Calculated properties

compound & symmetry & system & measured & theory & remark & calculated bandgap [eV] \\
\hline
SnTiS$_{3}$Se & #6 & - & - & rVV10 & - & 0.24 \\
NbNi3 & Pmmn & - & - & GGA-PBEsol & - & 0.00 \\
Pt$_{4}$Ru$_{4}$Mo$_{4}$WTa$_{3}$ & #71 & - & - & HSE & - & 0.00 \\
Au3Cu & I4/mmm & (100) surface, 5.9 Å film & bulk Au3Cu (ordered L1_2, Pm-3m): band gap = 0 eV (metallic, no gap) & HSE & - & 0.00 \\
Zn$_{2}$Ca$_{3}$BaN$_{2}$Sb$_{2}$ & #6 & - & - & HSE & - & 0.85 \\
TaPt8 & I4/mmm & (110) surface, 5.9 Å film & - & BEEF-vdW & - & 0.00 \\
(001) GaPtS surface & #4 & film thickness 8.4 Å & - & HISS & - & 0.00 \\
TaCo5Al4 & P4/mmm & (101) surface, 8.2 Å film & - & PBEsol+SOC & - & 0.00 \\
(010) Al$_{6}$Cu$_{2}$RuW surface & #38 & film thickness 6.4 Å & - & HSE & - & 0.00 \\
CdCl2-type CoCl$_{2}$ & - & nanosheet, 3 layers thick & CoCl2 (R-3m): band gap = 3.9 eV (film, 1 layer, scanning tunnelling spectroscopy at low temperature) & GW (G₀W₀@r2SCAN) & - & 4.35 \\
Sr2TiRuO6 & P4/mmm & - & - & OFR2 & - & 0.00 \\
(010) La$_{3}$NPBi surface & #11 & film thickness 8.6 Å & - & HSE & - & 0.96 \\
(001) AlIn$_{2}$Sr$_{2}$ surface & #12 & film thickness 10.5 Å & - & HSE & - & 0.00 \\
ordered PbSe$_{0.5}$Te$_{0.5}$ & #160 & - & PbSe0.5Te0.5 (alloy, Fm-3m): band gap = 0.3 eV (300 K, optical gap) & HSE & - & 1.40 \\
CuScYS$_{2}$Te$_{2}$O$_{14}$ & #1 & - & - & HSE & - & 4.05 \\
HfZr3CN3 & P4mm & - & - & HISS & - & 0.00 \\
NiSrF$_{4}$ & - & thin (010)-oriented layer, film thickness ~7 Å, plane indexed on the ordered lattice, Cl replacing the outermost F atoms & - & GGA-PBEsol & doubtful & 0.76 \\
PtPd$_{2}$Co$_{2}$Fe & #8 & - & - & GGA-PBEsol & - & 0.00 \\
Li$_{3}$PTe$_{2}$Se$_{2}$ & #7 & - & - & DD-r2SCANH & - & 2.38 \\
(10$\bar{1}$1) Hf$_{2}$CN$_{4}$ surface & #164 & film thickness 11.3 Å & - & HISS+SOC & - & 4.33 \\
W$_{4}$NbS$_{10}$ & #8 & nanosheet, 1 ML & - & HSE12s & - & 0.00 \\
(010) ordered K$_{0.5}$Na$_{0.5}$C surface & #62 & film thickness 5.4 Å & - & r2SCAN+D3(BJ)-ATM & - & 3.73 \\
(11$\bar{2}$0) Ru$_{3}$Mo$_{2}$W surface & #187 & film thickness 4.1 Å & - & LDA & - & 0.00 \\
(001) Au$_{4}$Ca$_{3}$Ge$_{2}$ surface & #12 & film thickness 15.9 Å & - & HSE & - & 0.00 \\
Fe$_{4}$ScLuC$_{4}$ & #22 & - & - & r²SCAN & - & 0.00 \\
Pd2Al & - & (001) film, about 15 Å thick, with Ag for the outermost Pd & - & HSE & - & 0.00 \\
NbV2C2 & R-3m & - & - & r²SCAN & - & 0.00 \\
Pd$_{3}$La$_{3}$Ge & #44 & - & - & HSE & - & 0.00 \\
LaSeF & P63/mmc & (11-20) surface, 6.3 Å film & bulk LaSeF (P63/mmc): band gap = 2.81 eV (powder, diffuse reflectance) & HSE & - & 2.82 \\
TiInTlF$_{6}$ & #8 & - & - & HSE & - & 4.12 \\
HfZr3S8 & P2/m & sheet, 2 layers & - & LDA & - & 1.00 \\
Fe$_{3}$B$_{2}$ & #71 & - & - & PBEsol+DMFT & - & 0.00 \\